DFT results

| crystal | symmetry | case | method | remark | result | measured |
|---|---|---|---|---|---|---|
| copper manganese oxide CuMnO₂ | P1̄ | +4.5% biaxial strain in the (001) plane, other dimensions held | DFT (PBEsol) | - | mean distance to the nearest neighbour 1.865 Å; shortest distance from Mn to its first shell of neighbours 1.939 Å; longest distance from Mn to its first shell of neighbours 1.959 Å | - |
| SnGeSeTe | P4mm | - | DFT (PBE) | - | volume 29 Å³ per atom | - |
| pyrite-type platinum diphosphide | Pa3̄ | +3% biaxial strain in the (001) plane | GW (G0W0@PBE) | - | computed band gap 1.4 eV | - |
| sodium niobate (NaNbO₃) | R3m | -1.5% biaxial strain in the (0001) plane | DFT (PBE) | - | computed band gap 2.4 eV | NaNbO3 (Pbcm): optical gap 3.5 eV (at an unstated temperature, by electron energy-loss spectroscopy, on a polycrystal) |
| indium antimonide (InSb) | Pmmn | - | DFT (PBEsol) | - | computed band gap 0.0 eV | InSb (sphalerite, F-43m): band gap 0.18 eV (at Γ) |
| InGa4ScN6 | Cm | - | DFT (PBEsol) | - | mean distance from the Sc site to its 4 nearest neighbours 2.070 Å | - |
| niobium selenide Nb₂Se₅ | I4/mmm | - | SevenNet-l3i5 (machine-learned potential) | - | volume 43 Å³ per atom | - |
| intermetallic CuZr₂ | C2/m | - | DFT (PBEsol) | - | volume 19 Å³ per atom | CuZr2 (I4/mmm): volume 19.33 Å³/atom (diffraction) |
| barium magnesium tin oxide BaMgSn₂O₆ | P4/mmm | - | DFT (r2SCAN) | doubtful | hole mass (harmonic mean over directions) 1.526 m_e | - |
| In₂AlSb₂As | P3m1 | - | DFT (PBEsol) | - | volume 31 Å³ per atom | - |
| Mn3FeCo12 | P4/mmm | - | PET-OMat-S (machine-learned potential) | - | bulk modulus 150 GPa | - |
| 3R-molybdenum disulfide | - | - | PBE+D3(BJ) | - | lattice constant a 3.152 Å; lattice constant c 17.96 Å; density 5.160 g/cm³; mean distance to the nearest neighbour 2.399 Å; shortest distance from Mo to its first shell of neighbours 2.398 Å; longest distance from Mo to its first shell of neighbours 2.399 Å | a = 3.163, c = 18.37 Å (α (rhombohedral, hR3)), density 5.0098 g/cm³ (3R, single crystal) |
| Mg₃SeTe₂ | P3m1 | - | DFT (LDA) | - | computed smallest direct gap 1.608 eV | - |
| intermetallic TaRuCuCo | Pmmm | at 7.5 GPa | WC | - | density of states within about 0.2 eV of the Fermi level 0.790 states/eV per atom; mean Fermi velocity 2.521 10⁵ m/s; spin polarisation near the Fermi level -54.12 %; largest spin moment on one atom 0.537 μB | - |
| SiGe5 | P3m1 | - | DFT (LDA) | doubtful: it includes the strain energy of another functional's geometry | formation energy 0.0 eV per atom | - |
| Cu2Al2SSe3 | C2 | - | DFT (LDA) | - | formation energy -0.7 eV per atom | - |
| ordered InP₀.₈₇₅As₀.₁₂₅ | R3 | -2.4% uniaxial strain along [0001] | PET-MAD-S 1.6 (machine-learned potential) | - | volume 24 Å³ per atom | - |
| magnesium copper selenide Mg₄CuSe₅ | I4/mmm | - | SevenNet-0 (machine-learned potential) | - | shear modulus (Hill average) 28.48 GPa; Young's modulus (Hill average) 73.90 GPa; elastic constant C11 97.52 GPa; elastic constant C12 39.75 GPa; elastic constant C13 42.91 GPa; elastic constant C33 101.6 GPa | - |
| As₂GaN₃ | P3m1 | - | DFT (r2SCAN) | without LO-TO splitting | highest zone-center phonon frequency 836 cm⁻¹ | - |
| ordered Hf₀.₂₅Zr₀.₇₅N | C2/m | -3% uniaxial strain along [100] | DFT (r2SCAN) | - | longest distance from Zr to its first shell of neighbours 2.309 Å; mean transverse strain 0.891 % | - |
| ordered WS₀.₂₅Te₁.₇₅ | P3m1 | - | MS2 | doubtful: it includes the strain energy of another functional's geometry | formation energy -0.2 eV per atom | - |
| FePtNi6 | Pmm2 | - | MACE-MPA-0 (machine-learned potential) | without LO-TO splitting | highest zone-center phonon frequency 263 cm⁻¹ | - |
| gallium aluminum phosphide GaAl₂P₃ | I4̄m2 | -2% biaxial strain in the (100) plane | GFN1-xTB (tight binding) | - | volume 21 Å³ per atom | - |
| sodium strontium calcium phosphide Na₅SrCaP₃ | I4̄m2 | - | DFT (PBE) | - | hole mass (harmonic mean over directions) 0.848 m_e | - |